{"compound": "SeTe2Zn3", "space_group": "I-4m2, no. 119", "method": "r2SCAN+rVV10+SOC", "atomic volume [Å³ per atom]": 26.2}
{"compound": "Ba2F2GaO4Sc", "space_group": "I4/mmm, no. 139", "system": "(110) plane strained biaxially by -0.5%", "method": "DFT (LDA)", "remark": "doubtful", "harmonic average of the effective mass of holes over crystal directions [m₀]": 1.085}
{"compound": "As2NiSe6", "space_group": "P-31m, no. 162", "method": "RPBE", "average DOS within approximately ±0.2 eV of the Fermi level [states/eV per atom]": 0.880}
{"compound": "WP", "space_group": "P-6m2", "method": "DFT-PBE", "remark": "without LO-TO splitting", "ω_max(Γ) [cm⁻¹]": 392}
{"compound": "AsClMg2", "space_group": "R3m, no. 160", "method": "PET-OMAD-S+D3(BJ) (machine-learned potential)", "remark": "doubtful: it relaxed to a cell whose proportions differ from the given one's by over 8%", "E_form [eV per atom]": -0.79}
{"compound": "Ag2AlGaSe4", "space_group": "I-4, no. 82", "method": "PBEsol+D3(BJ)", "calculated minimum vertical band gap [eV]": 0.743}
{"compound": "fcc Pd", "method": "SevenNet-l3i5 (machine-learned potential)", "G_Hill [GPa]": 53.12, "Young's modulus E in the Hill approximation [GPa]": 144.0, "single-crystal elastic constant C11 [GPa]": 203.9, "single-crystal elastic constant C12 [GPa]": 147.3, "single-crystal elastic constant C44 [GPa]": 80.80, "νH": 0.355, "measured": "shear modulus 44.1 GPa (polycrystal, 293 K), Young's modulus 121 GPa (isotropic mean value), C11 227.1 GPa (cubic, single crystal), C12 176.1 GPa (fcc), C44 71.7 GPa (at room temperature, on a single crystal), Poisson's ratio 0.39 (296 K, annealed)"}
{"compound": "rhombohedral AlBiO3", "space_group": "R3c, no. 161", "system": "(0001) plane strained biaxially by -2.25%", "method": "HSE06@PBE", "calculated band gap [eV]": 4.00}
{"compound": "BaMnSb2", "space_group": "I4/mmm, no. 139", "method": "DFT (r2SCAN)", "maximum spin magnetic moment on a single atom [μB]": 4.021, "measured": "ordered moment 3.95 μB (for Mn, at 4 K, by neutron diffraction, on a single crystal)"}
{"compound": "InAlAsBi", "space_group": "P3m1", "method": "optB88-vdW", "remark": "without LO-TO splitting", "ω_max(Γ) [cm⁻¹]": 326}
{"compound": "monoclinic TaTe2", "space_group": "C2/m, no. 12", "system": "+1% axial strain in the [100] direction", "method": "PBE+D3(BJ)", "atomic volume [Å³ per atom]": 25.4, "measured": "unstrained TaTe2 (C2/m): volume 26.32 Å³/atom (diffraction)"}
{"compound": "hexagonal GaTe", "method": "DFT (LDA)", "atomic volume [Å³ per atom]": 29.3, "measured": "GaTe (C2/m): volume 29.94 Å³/atom (diffraction)"}
{"compound": "InN4Sc3", "space_group": "P-6m2, no. 187", "system": "sheared by +2.25% between the [11-20] and [0001] axes", "method": "MACE-MPA-0 (machine-learned potential)", "ΔE vs. the undeformed cell [meV/atom]": 2.276, "shear stress σs [GPa]": 2.351}
{"compound": "NaAsTe2", "space_group": "P4/mbm", "method": "DFT (r2SCAN)", "average DOS within approximately ±0.2 eV of the Fermi level [states/eV per atom]": 0.702}
{"compound": "BaO3Ti", "space_group": "C2221, no. 20", "system": "(001) biaxial strain, ε∥ = +2.4%, ε⊥ = 0", "method": "DFT-PBEsol", "mean distance to the closest neighbouring atom [Å]": 2.078, "minimum first-shell coordination distance d_min of Ba [Å]": 2.786, "largest Ba–ligand distance in the first coordination shell [Å]": 3.064}
{"compound": "CoMoSi4", "space_group": "R-3m, no. 166", "method": "DFT-PBEsol", "E_form [eV per atom]": -0.33}